First-principles data

Formula, Space group, Case, Theory, Remark, Result, lab value
zinc-blende AlP, "F-43m, #216", -, GW (G0W0 from PBE), -, calculated energy gap 2.38 eV, "band gap = 2.41 eV (adamantine, 300 K)"
VNiSb, F-43m, -, PBEsol, -, longitudinal acoustic velocity (polycrystalline average) 5.175 km/s; isotropic aggregate VS 2.590 km/s; elastic-constant Debye temperature TD 340.5 K, -
NiRuGeSi, "Pmn2_1, #31", -, SevenNet-l3i5 (machine-learned potential), -, bulk modulus 179 GPa, -
VNbN2, "P3m1, #156", +0.5% biaxial strain in the (0001) plane, PBE, -, lattice parameter a 2.878 Å; c-axis length 11.07 Å; density ρ 7.190 g/cm^3; average nearest-neighbour interatomic distance 2.142 Å; shortest Nb–neighbor distance in the first coordination shell 2.194 Å; longest Nb bond length in the first coordination shell 2.243 Å, -
SnSi5C4Ge2, "P3m1, #156", -, vdW-DF-cx, -, "near-Fermi-level density of states (DOS, window half-width ≈ 0.4 eV) 0.160 states/eV per atom", -
Al4Ir2Ru2Mo, "P3m1, #156", +3% uniaxial strain along [0001], PBEsol, -, "near-Fermi-level density of states (DOS, window half-width ≈ 0.2 eV) 0.688 states/eV per atom; total energy per atom referenced to zero strain 4.183 meV per atom; applied uniaxial stress (σ > 0 for tension) 2.920 GPa", -
cubic perovskite TiPbO3, -, -, optB88-vdW, -, V/N 12.5 Å^3/atom, TiPbO3 (P4mm): volume = 12.63 Å³/atom (diffraction)
Cu7KO4, "C2/m, #12", -, SevenNet-l3i5 (machine-learned potential), -, ΔEf -0.54 eV per atom, -
W3MoSi8, C2/m, -1.5% uniaxial strain along [100], PET-MAD-S 1.6 (machine-learned potential), -, V/N 13.2 Å^3/atom, -
Sn4Na9, "Cmcm, #63", +3% shear strain between [010] and [001], r2SCAN+D3(BJ), -, "near-Fermi-level density of states (DOS, window half-width ≈ 0.4 eV) 0.283 states/eV per atom", -
OsVTa2, "Fm-3m, #225", -, PBEsol, -, V/N 15.4 Å^3/atom, -
InGa5N6, Cm, -0.5% biaxial strain in the (001) plane, PBEsol, -, total energy per atom referenced to zero strain 0.827 meV per atom; average in-plane stress (σxx + σyy)/2 (tensile > 0) -1.728 GPa, -
kesterite ZnCu2GeSe4, -, -0.75% biaxial strain in the (001) plane, PBEsol, -, lattice strain perpendicular to the (001) planes 0.928 %, -
InGa4AlSb6, Cm, "+3% biaxial strain in the (001) plane, other dimensions held", PET-OMat-S (machine-learned potential), -, total energy per atom referenced to zero strain 16.51 meV per atom; average in-plane stress (σxx + σyy)/2 (tensile > 0) 2.618 GPa, -
Ag2ClI, "R-3m, #166", -, RPBE, -, hole eff. mass (directional harmonic avg.) 0.529 m₀, -
TaGaS2Se2, "Pm, #6", -, PBEsol, doubtful: it includes the strain energy of another functional's geometry, ΔEf -0.66 eV per atom, -
Fe2Sr3O6, "I4/mmm, #139", -, PBE, -, magnetic moment per atom 0.73 Bohr magnetons per atom, -
cubic perovskite TiSrO3, -, -3.6% biaxial strain in the (110) plane, PBE, -, total energy per atom referenced to zero strain 39.12 meV per atom; average in-plane stress (σxx + σyy)/2 (tensile > 0) -14.85 GPa, -
TiSi2O6, "C222, #21", -, PET-OMAD-S (machine-learned potential), -, V/N 15.7 Å^3/atom, -
Ti2Te3S, -, "freestanding sheet, -1.5% biaxial strain in its plane", WC, -, "near-Fermi-level density of states (DOS, window half-width ≈ 0.2 eV) 0.663 states/eV per atom; total energy per atom referenced to zero strain 4.363 meV per atom; avg. in-plane σ2D (tension > 0) -1.098 N/m", -
SnAl2ZnN4, "Pm, #6", -, PBEsol, -, V/N 11.9 Å^3/atom, -
Zr3HfS8, "P1, #1", -, HSE06@PBE, -, calculated Eg (direct) 2.019 eV, -
BiCo3InS2, "R-3m, #166", -3% biaxial strain in the (0001) plane, PBEsol, -, lattice parameter a 5.188 Å; c-axis length 13.48 Å; density ρ 8.957 g/cm^3; average nearest-neighbour interatomic distance 2.291 Å; shortest In–neighbor distance in the first coordination shell 2.700 Å; longest In bond length in the first coordination shell 2.700 Å, -
Pt4NiCo3, "Im-3m, #229", on the lattice of Co3NiFe4, PBE, -, "near-Fermi-level density of states (DOS, window half-width ≈ 0.2 eV) 1.900 states/eV per atom; spin polarisation of the electronic states near the Fermi level -46.93 %; maximum site-projected spin moment 1.436 μB", -